Simulation summary

Q: What does PET-OMAD-S+D3(BJ) (machine-learned potential) give for Na₂PtS₂ in Immm (+1.6% strain applied along the [010] axis)?
A: The V/N is 18.6 A^3/atom.

Q: What does AM05 give for YGaSn in P6/mmm?
A: The formation energy is -0.45 eV per atom.

Task: estimate the vdW-DF2 result for CaZr₂Pt₃ in P4/mmm.
Answer: electronic DOS in a window of about ±0.2 eV centered on the Fermi energy 0.800 states/eV per atom

Task: estimate the GFN1-xTB (tight binding) result for GaAl₄BP₆ in P3m1.
Answer: arithmetic mean of the Voigt and Reuss shear moduli 39.12 GPa, E_Hill 100.7 GPa, elastic stiffness coefficient c11 132.0 GPa, elastic stiffness coefficient c12 56.97 GPa, elastic stiffness coefficient c13 43.12 GPa and elastic stiffness coefficient c33 161.7 GPa

Q: What does rVV10 give for C₄H₆N₂Te₂Ge in Pmmn (under 4 GPa) (remark: without LO-TO splitting)?
A: The ω_max(Γ) is 3083 cm⁻¹.

Q: What does GGA-PBEsol give for NiPt₃Te₄ in Fmmm (+2% equibiaxial strain in (001))?
A: The V/N is 25.9 A^3/atom.

Q: What does r²SCAN give for In₂Ga₂STe₅ in Cm (+4.5% equibiaxial strain in (100))?
A: The computed energy gap is 0.23 eV.

Task: estimate the GGA-PBEsol result for In₂AlPAs₂ in P-3m1.
Answer: V/N 20.4 A^3/atom

Task: estimate the DFT-LDA result for Ti2Se5S in Pm.
Answer: computed energy gap 0.00 eV

Q: What does r²SCAN give for CaBi₂O₆ in P-31m?
A: The directionally averaged hole effective mass (harmonic mean) is 3.596 m_e, the arithmetic mean of the Voigt and Reuss shear moduli is 43.55 GPa, the E_Hill is 112.7 GPa, the elastic stiffness coefficient c11 is 199.2 GPa, the elastic stiffness coefficient c12 is 103.0 GPa and the elastic stiffness coefficient c13 is 54.38 GPa.

Q: What does r²SCAN give for LuMn₂Sn₂ in I4/mmm (ε_biax = -4.5% in the (100) plane, all other strains zero) (remark: not the ground state)?
A: The computed energy gap is 0.00 eV.

Q: What does TPSSh give for InGaAlSb3 in Cm (+1.5% uniaxial strain along [001])?
A: The computed minimum direct band gap is 0.859 eV.

Q: What does GGA-PBEsol give for Al6PSb5 in Pmmm?
A: The V/N is 20.6 A^3/atom.

Task: estimate the TASK result for In₄Al₂Sb₃As₃ in P-4m2 (ε_biax = +2.4% in the (001) plane, all other strains zero).
Answer: threshold energy for strong absorption (10 per micrometer) 2.038 eV, R(589 nm) 32.74 %, index of refraction n for 589 nm light 3.586, index of refraction n for 193 nm light 1.364 and imaginary refractive index (193 nm) 2.371

Q: What does PET-OMAD-S (machine-learned potential) give for BaNa₂GeSSe₃ in Cmc2₁?
A: The arithmetic mean of the Voigt and Reuss shear moduli is 14.53 GPa, the E_Hill is 35.70 GPa, the highest Gamma-point phonon wavenumber of the calculated cell is 361.2 cm⁻¹, the E − E(Cm ordering) is -2.232 meV/atom, the polycrystalline Poisson's ratio ν (Hill average) is 0.229 and the longitudinal acoustic velocity (polycrystalline average) is 3.126 km/s.

Q: What does HSE give for Li₇In in P-1?
A: The electronic DOS in a window of about ±0.2 eV centered on the Fermi energy is 0.291 states/eV per atom, the arithmetic mean of the Voigt and Reuss shear moduli is 9.17 GPa, the E_Hill is 23.65 GPa, the polycrystalline Poisson's ratio ν (Hill average) is 0.290, the longitudinal acoustic velocity (polycrystalline average) is 4.187 km/s and the vt (polycrystal) is 2.277 km/s.

Task: estimate the AM05 result for LiCd₂AlTe₄ in I-42m.
Answer: formation energy -0.50 eV per atom

Q: What does HSE give for Ga2TeSe2 in P1 (+2.4% biaxial strain in the (001) plane, other dimensions held)?
A: The computed minimum direct band gap is 1.954 eV.

Task: estimate the r2SCAN+D3(BJ) result for C₈H₁₈N₂Te₄ in C2/m (under 2 GPa).
Answer: directionally averaged hole effective mass (harmonic mean) 2.279 m_e

Task: estimate the mTASK result for CsAgCdSe₂ in I-4m2 (fixed CsAgCdTe₂ cell).
Answer: threshold energy for strong absorption (10 per micrometer) 3.893 eV, R(589 nm) 13.89 %, index of refraction n for 589 nm light 2.188, imaginary refractive index (589 nm) 0.008, index of refraction n for 193 nm light 2.374 and imaginary refractive index (193 nm) 0.929

Task: estimate the WC result for BaTiSe₃ in P6₃/mmc (remark: doubtful).
Answer: electronic DOS in a window of about ±0.2 eV centered on the Fermi energy 0.372 states/eV per atom

Q: What does PET-OMat-S (machine-learned potential) give for Fe₂Pt₆CuAg in Cm?
A: The arithmetic mean of the Voigt and Reuss shear moduli is 58.37 GPa, the E_Hill is 158.2 GPa, the polycrystalline Poisson's ratio ν (Hill average) is 0.355, the longitudinal acoustic velocity (polycrystalline average) is 4.007 km/s, the vt (polycrystal) is 1.897 km/s and the Debye temperature (elastic) is 258.4 K.

Measurements on CoPt (P4/mmm) at ambient pressure find a volume of 13.34 Å³/atom (diffraction).
Q: What does r²SCAN give for CoPt in R-3m (at 9 GPa)?
A: The V/N is 12.9 A^3/atom.

Q: What does GGA-PBEsol give for Ti4CrMoPt2 in P4/mmm (on the lattice of Ti4CrMoCo2)?
A: The elastic stiffness coefficient c33 is 431.5 GPa, the elastic stiffness coefficient c44 is 81.35 GPa, the polycrystalline Poisson's ratio ν (Hill average) is 0.364, the longitudinal acoustic velocity (polycrystalline average) is 5.940 km/s, the vt (polycrystal) is 2.747 km/s and the Debye temperature (elastic) is 386.8 K.

In experiments on unstrained BaAl2O4 (H2_8, P6322), a = 5.22, c = 8.78 Å. In experiments on unstrained BaAl2O4 (P63), the density is 3.99 g/cm³.
Task: estimate the HSE result for paraelectric BaAl₂O₄ (+2.4% strain applied along the [0001] axis).
Answer: a-axis length 5.181 Å, unit-cell parameter c 9.101 Å, ρ 4.007 g cm⁻³, mean nearest-neighbor separation 1.921 Å, minimum first-shell distance around Ba 2.923 Å and longest Ba bond length in the first coordination shell 2.991 Å

Q: What does EAM (force field) give for Pd₂Pt₂Cu in Cmcm?
A: The softest optical mode frequency at q = 0 (negative if unstable) is 73.84 cm⁻¹.

Q: What does r²SCAN give for Y2Ag2MgGa2 in P-1 (P-1 order)?
A: The formation energy is -0.40 eV per atom.

Task: estimate the DFT-LDA result for Cu₆ZnO₈ in Fm-3m (-1% strain applied along the [111] axis).
Answer: electronic DOS in a window of about ±0.4 eV centered on the Fermi energy 0.471 states/eV per atom

Q: What does SG4 give for NbPtCu₄ in F-43m (+2.4% equibiaxial strain in (001))?
A: The V/N is 13.0 A^3/atom.

Task: estimate the r²SCAN result for MgHg₅SeTe₅ in P3m1 (-2.25% strain applied along the [1-100] axis).
Answer: average transverse strain 0.797 %

Task: estimate the SevenNet-0 (machine-learned potential) result for Bi₂MnAlO₆ in P4/mmm (remark: without LO-TO splitting).
Answer: ω_max(Γ) 577 cm⁻¹

Q: What does r²SCAN give for BaCo₂Si₂ in I4/mmm?
A: The electronic DOS in a window of about ±0.2 eV centered on the Fermi energy is 0.308 states/eV per atom.